scheelite-type scandium vanadate (space group I41/a), (001)-plane biaxial strain: -1.5% by evGW0@r2SCAN -> calculated band gap 4.63 eV [measured: unstrained ScVO4 (I41/amd): optical gap 3.49 eV (77 K, lowest band of the luminescence excitation spectrum)]
Ag4CuNCl2 (space group Immm) by BEEF-vdW -> formation energy 0.03 eV atom⁻¹
ordered YTe0.5Se0.5 (space group R3m) by r2SCAN -> unit cell dimension a 4.109 Å, c-axis length 21.81 Å, density 6.004 g/cm^3, mean nearest-neighbour (NN) spacing 2.913 Å, minimum first-shell coordination distance d_min of Y 2.824 Å, distance from yttrium to the furthest atom in its first coordination sphere 3.149 Å
Li2NaInCl6 (space group R3) by r2SCAN -> calculated Eg^dir 4.378 eV
MgWS4 (space group C2/c) by TASK (remark: doubtful) -> harmonic average of the effective mass of holes over crystal directions 0.498 m_e
Cs2NaAuO (space group P4/mmm) by vdW-DF3-opt2 -> calculated Eg^dir 0.645 eV
Ba2SrLa3Ca6 (space group I4mm), (110)-plane biaxial strain: +1.5% by CHGNet 0.3.0 (machine-learned potential) (remark: without LO-TO splitting) -> highest Γ-point phonon frequency 122 cm^-1
AlAsO4 (aluminum arsenate) (space group I41md) by r2SCAN -> formation energy -2.21 eV atom⁻¹ [measured: AlAsO4 (P3121): formation enthalpy -1431.1 kJ/mol (298.15 K)]